Simulation summary

Compound; Symmetry; System; experiment; Theory; Remark; Result
LuHTeSe; Pm; -; -; r2SCAN+D3(BJ); -; hole eff. mass (directional harmonic avg.) 0.336 mₑ
SrS2; C2/c; -; SrS2 (C2/c): band gap = 2.47 eV (nanostructure, diffuse reflectance); DD-r2SCANH; -; calculated VBM–CBM gap 3.13 eV
Al3Ni5; Cmmm, No. 65; under biaxial strain of +3% in the (010) plane; -; DFT (PBEsol); -; wavenumber of the lowest-lying optical phonon at the Brillouin zone centre (negative if imaginary) 107.4 1/cm
Hf3TaC4; Cmmm; -; -; HSE06 hybrid DFT; -; wavenumber of the lowest-lying optical phonon at the Brillouin zone centre (negative if imaginary) 117.3 1/cm
CdZnS2; P-4m2; -; -; r2SCAN meta-GGA; -; "lattice thermal conductivity at 300 K, averaged over x, y and z 14.05 W m⁻¹ K⁻¹; κ_lat ⊥ c at 300 K 14.43 W m⁻¹ K⁻¹; lattice thermal conductivity κL along c at 300 K 13.30 W m⁻¹ K⁻¹; isotropic average of the lattice thermal conductivity tensor at 300 K in the absence of isotopic disorder 15.03 W m⁻¹ K⁻¹"
stannite copper manganese tin selenide; I-42m, No. 121; under biaxial strain of -1% in the (001) plane; -; r2SCAN meta-GGA; without LO-TO splitting; highest phonon wavenumber at q = 0 (without LO–TO splitting) 232 1/cm
Cd3SSe3Sn; R3m, No. 160; under an applied pressure of 0.5 GPa; -; r2SCAN meta-GGA; -; density of states N(E) averaged over approximately EF ± 0.2 eV 0.100 states/eV per atom
BrCl2NbO; C2/m, No. 12; under an applied pressure of 4 GPa; -; DFT-LDA; -; calculated minimum direct band gap 2.042 eV
MgPb2S3; Immm, No. 71; -; -; PET-OMat-S (machine-learned potential); without LO-TO splitting; highest phonon wavenumber at q = 0 (without LO–TO splitting) 234 1/cm
AlC2Mo2V; P63/mmc, No. 194; -; -; DFT-LDA; -; density of states N(E) averaged over approximately EF ± 0.4 eV 0.647 states/eV per atom
strontium stannate (SrSnO3); R-3, No. 148; -; SrSnO3 (Pnma): optical gap = 4.1 eV (roughly, an indirect gap, at an unstated temperature); DFT (PBEsol); -; calculated VBM–CBM gap 2.85 eV
AgBaPdSr; Amm2, No. 38; -; -; OFR2; -; formation energy from the elements -0.39 eV/atom
cesium hexachlorozirconate (Cs2ZrCl6); P-3m1, No. 164; under uniaxial strain of +0.5% in the [1-100] direction; -; HSE12+SOC; -; wavenumber of the lowest-lying optical phonon at the Brillouin zone centre (negative if imaginary) 35.08 1/cm
MgZnSiO4; Imma; -; -; r2SCAN meta-GGA; -; calculated minimum direct band gap 3.730 eV
Ga4N3P; P3m1; -; -; MS1; -; density of states N(E) averaged over approximately EF ± 0.2 eV 0.047 states/eV per atom
IN3Rb2; P4/mbm, No. 127; -; -; TPSSh; -; volume 28.0 Å3/atom